La2YIn3Se5S [P1] by r2SCAN meta-GGA → volume 30 Å³ per atom
AlAg [Fd-3m, no. 227] by r2SCAN+D4 → volume 16 Å³ per atom [expt.: AlAg (R-3m): volume = 17.18 Å³/atom (diffraction)]
Nb [Cccm] by EAM (force field) → volume 18 Å³ per atom [expt.: Nb (Im-3m): volume = 18.07 Å³/atom (diffraction)]
Cr4Co3IrC2 [Cm] by DFT (PBEsol) → volume 10 Å³ per atom
Al2In2Te5S [Cm, no. 8] by r2SCAN+D3(BJ)-ATM → volume 31 Å³ per atom
Zn2TeSe [P4mm] by optB88-vdW → volume 26 Å³ per atom
TiTcCoSn [F-43m] by r2SCAN meta-GGA → volume 15 Å³ per atom
HfTi3N4Se2 [Cm] by r2SCAN meta-GGA → volume 13 Å³ per atom
Rh9TaNp2 [P-3m1, no. 164] by DFT (PBEsol) → volume 15 Å³ per atom
Zn2IrGe [P63/mmc, no. 194] by LDA+SOC → volume 15 Å³ per atom
LaAg2CdIn [P4/mmm] by r2SCAN meta-GGA → volume 25 Å³ per atom
Sn3S4Te2 [C2/m] by HSE06+D3(BJ) → volume 25 Å³ per atom
BaSr3Ni2Bi2O12 [P-4m2] by PET-OMAD-S (machine-learned potential) → volume 13 Å³ per atom
V2Ti3C5 [C2/m, no. 12] by HSE06 hybrid DFT → volume 9 Å³ per atom
IrW2Ta2 [I4/mmm, no. 139] by DFT (PBEsol) (remark: doubtful: it relaxed to a cell whose proportions differ from the given one's by over 8%) → volume 16 Å³ per atom
MgLaRhSi2 [F222] by rev-vdW-DF2 → volume 19 Å³ per atom